Crystal & Space group & System & lab value & Functional & Theoretical energy band gap [eV] \\
\hline
La2AuO2F3 & P-3m1 & - & - & HSE06 & 4.11 \\
CrO$_{3}$ & R3, rhombohedral & - & CrO3 (phase not stated): optical gap 2.0 eV (crystalline phase) & HSE06 & 2.58 \\
FeHf$_{2}$Ta$_{3}$O$_{12}$ & I-4m2, tetragonal & - & - & PBE & 0.00 \\
B$_{9}$C$_{2}$N$_{9}$ & P3m1, trigonal & - & - & HSE06 & 5.21 \\
MgZn$_{2}$N$_{2}$ & P-3m1, trigonal & - & - & HSE06 & 1.46 \\
KPb$_{2}$I$_{5}$ & I4/mcm, tetragonal & - & - & HSE06 & 2.62 \\
K3VS4 & Cmc21 & - & - & r2SCAN+rVV10 & 1.78 \\
t-Se & - & - & band gap 1.74 eV (hexagonal, 300 K) & PBE & 1.04 \\
Ba$_{3}$Lu$_{2}$O$_{5}$Cl$_{2}$ & I4/mmm, tetragonal & - & - & HSE06+D3 & 5.11 \\
TlTaSe3 & P63mc & - & - & HSE06 & 0.00 \\
TlLa2NbO6 & C2/m & - & - & HSE06 & 4.38 \\
Cs2LiGaP2 & Ibam & - & - & HSE06 & 2.03 \\
double perovskite La$_{2}$MgTiO$_{6}$ & - & - & - & PBE & 3.22 \\
LiAgFeF6 & Pc & - & - & r²SCAN & 0.56 \\
Pb3C12ClF5 & P1 & - & - & HSE06 & 0.15 \\
CdIn$_{4}$I$_{6}$ & P4/mnc, tetragonal & start: r²SCAN & - & GW (G0W0@r2SCAN) & 2.40 \\
ZrCo$_{3}$B$_{2}$ & P6/mmm, hexagonal & treated as non-magnetic & - & r²SCAN & 0.00 \\
ZnIn$_{2}$S$_{4}$ & P6$_{3}$mc, hexagonal & - & band gap 2.29 eV (hexagonal layered, powder, UV-Vis diffuse reflectance) & HSE06 & 1.08 \\
NaSr$_{2}$BrO$_{6}$ & C2/m, monoclinic & - & - & GW (G0W0@r2SCAN) & 4.02 \\
T2-V$_{5}$SiB$_{2}$ & - & - & - & r²SCAN & 0.00 \\
Sc$_{2}$CF$_{2}$ & Pmmn, orthorhombic & - & - & HSE06 & 1.33 \\
CsSrI$_{3}$ & Cmcm, orthorhombic & - & - & PBE & 3.84 \\
BaLaFe$_{2}$O$_{6}$ & R-3, rhombohedral & - & - & r²SCAN & 0.00 \\
Pb(OH)$_{2}$ & Pnnm, orthorhombic & - & - & r2SCAN+rVV10 & 2.48 \\